{"compound": "Ca2Cs2Cl3Br3", "space_group": "Pmm2, orthorhombic", "method": "r2SCAN meta-GGA", "calculated Eg^dir [eV]": 5.435}
{"compound": "full-Heusler NbFe2Al", "space_group": "Fm-3m", "method": "MACE-MPA-0 (machine-learned potential)", "compression modulus [GPa]": 231}
{"compound": "Ni2ZrHfSi4", "space_group": "Pm, monoclinic", "method": "DFT-LDA", "density of states N(E) averaged over approximately EF ± 0.2 eV [states/eV per atom]": 0.273}
{"compound": "TaWNbP3", "space_group": "P3m1", "method": "DFT-LDA", "crystallographic density Dx [g/cm3]": 10.23, "mean nearest-neighbor separation [Å]": 2.476, "unit-cell parameter a [Å]": 3.250, "cell parameter along the c axis [Å]": 9.774, "average distance from the Nb site to its 6 nearest neighbors [Å]": 2.501}
{"compound": "CuCo", "space_group": "Cmmm, orthorhombic", "system": "external pressure of 10 GPa", "method": "r2SCAN meta-GGA", "magnetization M [μB/atom]": 0.9}
{"compound": "Cr4TaC5", "space_group": "R-3m, rhombohedral", "system": "ferromagnetic (11-20) planes stacked antiferromagnetically", "method": "DFT (PBE)", "density of states N(E) averaged over approximately EF ± 0.4 eV [states/eV per atom]": 0.726, "largest on-site spin moment [μ_B]": 1.057}
{"compound": "chalcopyrite CuInSe2", "space_group": "I-42d", "system": "+0.5% biaxial strain in the (110) plane", "method": "DFT (PBE)", "unit-cell parameter a [Å]": 5.875, "cell parameter along the c axis [Å]": 11.88, "crystallographic density Dx [g/cm3]": 5.449, "mean nearest-neighbor separation [Å]": 2.504, "shortest In–neighbor distance in the first coordination shell [Å]": 2.660, "longest In–neighbour distance in the first coordination sphere [Å]": 2.664, "measured": "unstrained CuInSe2 (chalcopyrite, I-42d): a = 5.782 Å, density = 5.77 g/cm³"}
{"compound": "CsCl-type CoTi", "method": "EAM (force field)", "G_Hill [GPa]": 29.98, "Young's modulus (Voigt–Reuss–Hill average) [GPa]": 83.46, "elastic stiffness constant C11 [GPa]": 132.5, "elastic stiffness constant C12 [GPa]": 127.2, "elastic stiffness constant C44 [GPa]": 87.63, "νH": 0.392, "measured": "shear modulus = 54 GPa, Young's modulus = 143 GPa, C11 = 203 GPa (rectangular parallelepiped resonance), C12 = 129 GPa (rectangular parallelepiped resonance), C44 = 68 GPa (rectangular parallelepiped resonance)"}
{"compound": "Ruddlesden–Popper Ti2Sr3O7", "system": "uniaxial [110] strain of -1.6%", "method": "rigid-ion Morse (force field)", "cell volume per atom [Å³ per atom]": 13, "measured": "unstrained Ti2Sr3O7 (I4/mmm): volume = 12.92 Å³/atom (diffraction)"}
{"compound": "VTaSi4", "space_group": "P2, monoclinic", "system": "under biaxial strain of +1% in the (001) plane", "method": "PET-MAD-S 1.6 (machine-learned potential)", "cell volume per atom [Å³ per atom]": 14}
{"compound": "CrCo2Si", "space_group": "Fm-3m", "method": "SevenNet-l3i5 (machine-learned potential)", "cell volume per atom [Å³ per atom]": 11}
{"compound": "CoMn3", "space_group": "P4/mmm, tetragonal", "method": "PET-OMat-S (machine-learned potential)", "cell volume per atom [Å³ per atom]": 12}
{"compound": "SnTiSr2O6", "space_group": "Fm-3m, cubic", "method": "DFT (PBE)", "G_Hill [GPa]": 92.37, "Young's modulus (Voigt–Reuss–Hill average) [GPa]": 231.3, "elastic stiffness constant C11 [GPa]": 286.6, "elastic stiffness constant C12 [GPa]": 89.81, "elastic stiffness constant C44 [GPa]": 88.57}
{"compound": "Be2Ge", "space_group": "Fm-3m, cubic", "system": "under biaxial strain of +2.25% in the (110) plane", "method": "LDA (VWN)", "density of states N(E) averaged over approximately EF ± 0.2 eV [states/eV per atom]": 0.091}
{"compound": "AlGaP2", "space_group": "P2/m, monoclinic", "method": "SCAN", "cell volume per atom [Å³ per atom]": 21}
{"compound": "HgAc4CdGe2", "space_group": "R-3m, rhombohedral", "method": "PET-OMat-S (machine-learned potential)", "formation energy from the elements [eV per atom]": -0.5}
{"compound": "Ta2NbTiSi8", "space_group": "C222, orthorhombic", "system": "-3.6% biaxial strain in (010), no Poisson relaxation", "method": "r2SCAN meta-GGA", "density of states N(E) averaged over approximately EF ± 0.4 eV [states/eV per atom]": 0.267}
{"compound": "Ga2Ag2SSe3", "space_group": "P3m1, trigonal", "system": "cell parameters taken from In2Ga2SSe3", "method": "DFT-LDA", "remark": "doubtful", "DOS at EF [states/eV per atom]": 0.682}
{"compound": "TiZrO4", "space_group": "I-4m2, tetragonal", "system": "+1.6% biaxial strain in (001), no Poisson relaxation", "method": "r2SCAN meta-GGA", "calculated electronic band gap [eV]": 2.5, "measured": "unstrained TiZrO4 (alloy, Pbcn): band gap = 3.65 eV (diffuse reflectance at room temperature)"}
{"compound": "Al4CuPt", "space_group": "Cmmm, orthorhombic", "system": "external pressure of 12 GPa", "method": "WC", "calculated electronic band gap [eV]": 0.0}
{"compound": "InTe", "system": "2D slab", "method": "DFT (PBEsol)", "mean nearest-neighbor separation [Å]": 2.803, "thickness between the outermost atoms [Å]": 5.551, "unit-cell parameter a [Å]": 4.285, "average distance from the Te site to its 3 nearest neighbors [Å]": 2.839}
{"compound": "ilmenite-type SnMgO3", "space_group": "R-3, rhombohedral", "method": "HSE06 hybrid DFT", "calculated Eg^dir [eV]": 4.593}
{"compound": "HfSi", "space_group": "Cmcm, orthorhombic", "method": "DFT (PBE)", "cell volume per atom [Å³ per atom]": 20, "measured": "HfSi (Pnma): volume = 16.97 Å³/atom (diffraction)"}
{"compound": "AgCu3Al", "space_group": "R3m", "method": "PET-OMat-S (machine-learned potential)", "elastic stiffness constant C44 [GPa]": 33.36, "νH": 0.363, "polycrystalline longitudinal elastic wave velocity vl [km/s]": 4.588, "polycrystalline transverse sound velocity [km/s]": 2.127, "elastic-constant Debye temperature TD [K]": 297.3}